Simulation summary

compound & space group & system & functional & remark & volume per atom [A^3/atom] & expt. \\
\hline
FrCrTe2 & R-3m & - & HSE06 hybrid DFT & - & 34 & - \\
AgZn2GaS4 & C2 & - & HSE06 hybrid DFT & - & 21 & - \\
Tl$_3$AlNi$_6$Y$_2$ & #12 & +1% isotropic strain within the (100) plane & r2SCAN meta-GGA & - & 17 & - \\
PdSrP$_6$ & #12 & - & WC & - & 21 & - \\
TiCaF$_5$ & #71 & - & SevenNet-0 (machine-learned potential) & not the ground state & 16 & TiCaF5 (C2/c): volume = 14.94 Å³/atom (293 K, diffraction) \\
GaZn$_2$Ge & #51 & - & MACE-MPA-0 (machine-learned potential) & doubtful: it relaxed to a cell whose proportions differ from the given one's by over 8% & 18 & - \\
VRh8 & I4/mmm & at 9 GPa & GFN1-xTB (tight binding) & - & 13 & - \\
Co$_3$V & #194 & -2% isotropic strain within the (10$\bar{1}$0) plane & DFT (PBEsol) & - & 10 & unstrained Co3V (P6/mmm): volume = 11.21 Å³/atom (diffraction) \\
AlMo$_2$N & #194 & +1% isotropic strain within the (11$\bar{2}$0) plane & r2SCAN meta-GGA & - & 13 & - \\
ScY$_6$BN$_8$ & #10 & - & DFT (PBEsol) & - & 13 & - \\
Mo$_3$CrC$_2$N$_2$ & #187 & - & optB86b-vdW & - & 10 & - \\
titanium dioxide(B) & - & -1% axial strain in the [100] direction & r2SCAN meta-GGA & - & 12 & unstrained TiO2 (P42/mnm): volume = 10.41 Å³/atom (diffraction) \\
Zn$_2$CdS$_2$Se & #160 & - & DFT (PBEsol) & - & 22 & - \\
ScVTa2O8 & P2 & - & DFT (PBEsol) & - & 11 & - \\
lithium hexafluoroantimonate (LiSbF$_6$) & #225 & - & SCAN+rVV10 & - & 14 & - \\
WMnCaO$_6$ & #149 & - & BEEF-vdW & - & 13 & - \\